Simulation summary

Q: What does HSE06+D3 give for C6H8N10O10 in P-1 (external pressure of 6 GPa)?
A: The average volume per atom is 8.3 Å3/atom.
As measured, C6H8N10O10 (P-1) at ambient pressure has a volume of 10.11 Å³/atom (173 K, diffraction).

Q: What does DFT (PBEsol) give for Al7As7InP in Cm (-1.5% (100) biaxial strain) (remark: doubtful)?
A: The effective mass of electrons is 0.32 m_0.

Q: What does r2SCAN meta-GGA give for Sr3Lu2O5Te in P4/mmm?
A: The Debye temperature derived from elastic moduli is 299.9 K.

Task: estimate the SCAN+rVV10 result for Ag4Au2Mn2Pd3 in C2/m (AFM, alternating (001) planes) (remark: doubtful: it includes the strain energy of another functional's geometry).
Answer: energy referenced to the solution from a ferromagnetic initial guess 19.39 meV per Mn atom

Task: estimate the r2SCAN meta-GGA result for Hg3Se2Te in Cmc2_1.
Answer: average volume per atom 31.6 Å3/atom

Q: What does LDA (VWN) give for Al3CoW2 in R-3m (+1.5% (0001) biaxial strain)?
A: The density of states N(E) averaged over approximately E_F ± 0.2 eV is 0.308 states/eV per atom.

Task: estimate the r2SCAN meta-GGA result for Au4Bi4Cu in I-42m.
Answer: a-axis lattice constant 6.026 Å, unit-cell parameter c 11.96 Å, mass per unit volume 12.90 g cm⁻³, mean nearest-neighbour distance 2.674 Å, shortest bond length from Cu to its first coordination sphere 2.583 Å and d_max from Cu to its first coordination shell 2.787 Å

Task: estimate the PET-MAD-S 1.6 (machine-learned potential) result for AgLaPbSe3 in P2_1/m.
Answer: enthalpy of formation -1.20 eV per atom

Task: estimate the PBEsol+DMFT result for ordered MnSi0.5Ge0.5 in P2_1 (-0.8% (001) biaxial strain).
Answer: largest local d moment surviving at long times in the paramagnet 0.802 μ_B, maximum equal-time d-shell moment 2.037 μ_B and quasiparticle mass renormalization 1.954

Q: What does DFT (PBEsol) give for ordered Hf0.5Ti0.5Br3 in P-31m (+4.5% (11-20) biaxial strain)?
A: The density of states N(E) averaged over approximately E_F ± 0.2 eV is 0.779 states/eV per atom and the spin polarization around the Fermi energy is 83.29 %.

Task: estimate the Stillinger-Weber (force field) result for HgS7Zn6 in R3m (remark: without LO-TO splitting).
Answer: highest-frequency Γ mode without LO–TO splitting 467 cm^-1

Task: estimate the HLE17 result for CrNi4Se8 in F-43m (remark: not the ground state).
Answer: magnetic moment per atom 0.44 Bohr magnetons per atom